| formula | symmetry | system | theory | result | observed |
|---|---|---|---|---|---|
| Sr2HfTiO6 | P4/mmm | P = 5 GPa | DFT (PBE) | lattice parameter a 4.026 Å; c 7.979 Å; crystal density 6.390 g/cm³; ⟨d_NN⟩ 2.133 Å; shortest Hf–neighbor distance in the first coordination shell 2.013 Å; maximum distance from Hf to its first-shell neighbors 2.077 Å | - |
| V2B3 | Cmcm | - | DFT (PBE) | lattice parameter a 3.038 Å; b lattice parameter 18.41 Å; c 2.980 Å; crystal density 5.352 g/cm³; ⟨d_NN⟩ 1.946 Å; shortest V–neighbor distance in the first coordination shell 2.211 Å | a = 3.06, b = 18.429, c = 2.984 Å (diffraction, on the paper's own axes) |
| GeSi2O6 | C2 | -1.5% biaxial strain in the (001) plane | DFT (PBEsol) | lattice parameter a 8.530 Å; b lattice parameter 4.849 Å; c 5.535 Å; crystal density 3.261 g/cm³; ⟨d_NN⟩ 1.638 Å; shortest Si–neighbor distance in the first coordination shell 1.622 Å | - |
| HfZr2CN2 | P3m1 | - | DFT (PBE) | lattice parameter a 3.268 Å; c 7.984 Å; crystal density 9.018 g/cm³; ⟨d_NN⟩ 2.292 Å; shortest Hf–neighbor distance in the first coordination shell 2.280 Å; maximum distance from Hf to its first-shell neighbors 2.322 Å | - |
| pyrochlore Gd2Sn2O7 | - | - | PBE+U | lattice parameter a 10.59 Å | a = 10.46 Å (pyrochlore) |
| BiIn2SbTe6 | - | isolated sheet, uniaxial strain of +2% parallel to the shortest primitive vector | DFT (PBE) | lattice parameter a 4.423 Å; b lattice parameter 7.400 Å; ⟨d_NN⟩ 2.979 Å; thickness between the outermost atoms 7.244 Å; shortest Sb–neighbor distance in the first coordination shell 2.938 Å; maximum distance from Sb to its first-shell neighbors 3.262 Å | - |
| Co2PdPtCu4 | P4mm | ε_biax = +1.5% in the (001) plane | DFT (PBE) | lattice parameter a 2.723 Å; c 13.81 Å; crystal density 10.92 g/cm³; ⟨d_NN⟩ 2.549 Å; shortest Pt–neighbor distance in the first coordination shell 2.603 Å; maximum distance from Pt to its first-shell neighbors 2.723 Å | - |
| Bi2RuFeO6 | R3 | +1.6% uniaxial strain along [0001] | DFT (PBE) | lattice parameter a 5.640 Å; c 14.11 Å; crystal density 8.596 g/cm³; ⟨d_NN⟩ 2.087 Å; shortest Ru–neighbor distance in the first coordination shell 2.051 Å; maximum distance from Ru to its first-shell neighbors 2.051 Å | - |
| Ca2TiPtO6 | C2/m | ε_biax = +1% in the (010) plane | DFT (PBEsol) | lattice parameter a 9.985 Å; b lattice parameter 3.043 Å; c 7.422 Å; crystal density 6.174 g/cm³; ⟨d_NN⟩ 2.056 Å; shortest Ti–neighbor distance in the first coordination shell 1.943 Å | - |
| Pb2ZrTiO6 | Pmm2 | - | DFT (PBE) | lattice parameter a 4.034 Å; b lattice parameter 7.986 Å; c 4.452 Å; crystal density 7.519 g/cm³; ⟨d_NN⟩ 2.044 Å; shortest Pb–neighbor distance in the first coordination shell 2.488 Å | - |
| CsTlVO3 | Cmcm | - | PBE+U | lattice parameter a 5.884 Å; b lattice parameter 15.52 Å; c 5.494 Å | - |
| MgZn2S2Se | P3m1 | - | DFT (PBE) | lattice parameter a 3.980 Å; c 9.739 Å; crystal density 3.706 g/cm³; ⟨d_NN⟩ 2.406 Å; shortest Mg–neighbor distance in the first coordination shell 2.441 Å; maximum distance from Mg to its first-shell neighbors 2.472 Å | - |
| MoS2 | - | isolated sheet | DFT (PBE) | lattice parameter a 3.183 Å; ⟨d_NN⟩ 2.412 Å; thickness between the outermost atoms 3.126 Å; shortest S–neighbor distance in the first coordination shell 2.412 Å; maximum distance from S to its first-shell neighbors 2.412 Å | - |
| TiMoN2 | Pmm2 | ε_biax = +1% in the (100) plane | DFT (PBEsol) | lattice parameter a 2.742 Å; b lattice parameter 2.874 Å; c 4.959 Å; crystal density 7.301 g/cm³; ⟨d_NN⟩ 2.140 Å; shortest N–neighbor distance in the first coordination shell 2.138 Å | - |
| Sn2Si4C5Ge | Pm | -1% uniaxial strain parallel to [100] | DFT (PBE) | lattice parameter a 5.848 Å; b lattice parameter 3.335 Å; c 8.480 Å; crystal density 4.846 g/cm³; ⟨d_NN⟩ 1.970 Å; shortest C–neighbor distance in the first coordination shell 1.871 Å | - |
| ThCr2Si2-type LaCo2P2 | I4/mmm | - | DFT (PBE) | lattice parameter a 3.785 Å; c 11.17 Å; crystal density 6.619 g/cm³; ⟨d_NN⟩ 2.400 Å | a = 3.815, c = 11.04 Å |